DFT (r2SCAN) gives LiCu6O8 in Fm-3m, No. 225 an atomic volume of 11.9 Å³ per atom.

r²SCAN+rVV10 gives Hf3CoCu5 in P-62m, No. 189 an atomic volume of 14.7 Å³ per atom.

hybrid DFT (HSE06) gives lanthanum(III) tungstate in C2/c, No. 15 an atomic volume of 15.3 Å³ per atom.

DFT (r2SCAN) gives Sr3Ca(O2)4 in P4/mmm, No. 123 an atomic volume of 13.5 Å³ per atom.

DFT (r2SCAN) predicts that SnGe2Si in Pna21, No. 33 has an atomic volume of 24.6 Å³ per atom.

r²SCAN+rVV10 gives Hf12Hg3Pb2B6Bi5 in P-6m2, No. 187 an atomic volume of 20.0 Å³ per atom.

DFT (r2SCAN) gives Bi24V2O41 in C2 an atomic volume of 16.3 Å³ per atom.

DFT (r2SCAN) predicts that sodium zirconate in C2/m, No. 12 has an atomic volume of 12.4 Å³ per atom.

DFT (r2SCAN) predicts that Sc4SnO in C2/c, No. 15 has an atomic volume of 19.4 Å³ per atom.

DFT (r2SCAN) gives MoOsIr2 in Cmcm an atomic volume of 14.3 Å³ per atom.

DFT (r2SCAN) gives LiReO4 in P3121 an atomic volume of 17.0 Å³ per atom. As measured, LiReO4 (P-1) has a volume of 14.47 Å³/atom (diffraction).

r²SCAN+rVV10 predicts that AgTaWS4 in Cmcm, No. 63 has an atomic volume of 19.1 Å³ per atom.

DFT (LDA) predicts that Ni7AlP in Pmmm has an atomic volume of 10.6 Å³ per atom.

DFT (r2SCAN) gives LiSi8As3 in P21/m an atomic volume of 21.8 Å³ per atom.

hybrid DFT (HSE06) predicts that Ca2Mg4P3Cl3 in P-3 has an atomic volume of 24.5 Å³ per atom.

DFT (r2SCAN) predicts that LaZn3AlTi3O12 in R-3, No. 148 has an atomic volume of 10.5 Å³ per atom.

DFT (r2SCAN) gives Y4N2Po3 in C2/m an atomic volume of 27.1 Å³ per atom.

r²SCAN+rVV10 predicts that LiGaTe2 in Pna21 has an atomic volume of 29.6 Å³ per atom.

DFT (r2SCAN) gives Ca2Mg3CdP4 in P-3m1, No. 164 an atomic volume of 21.7 Å³ per atom.

r²SCAN+rVV10 gives AgAlS2 in P-4m2 an atomic volume of 20.9 Å³ per atom. Experiment gives AgAlS2 (P3m1) a volume of 18.14 Å³/atom (diffraction).

hybrid DFT (HSE06) gives Mg2ZnO3 in P4/mmm, No. 123 an atomic volume of 9.4 Å³ per atom.

r²SCAN+rVV10 predicts that Na7C18(BH4)3 in P3m1, No. 156 has an atomic volume of 10.3 Å³ per atom.

DFT-PBEsol gives Na2PtCuAl4Ge2 in I4/mmm an atomic volume of 17.9 Å³ per atom.

DFT (r2SCAN) gives Ti2Ru3O10 in Cmmm an atomic volume of 10.5 Å³ per atom.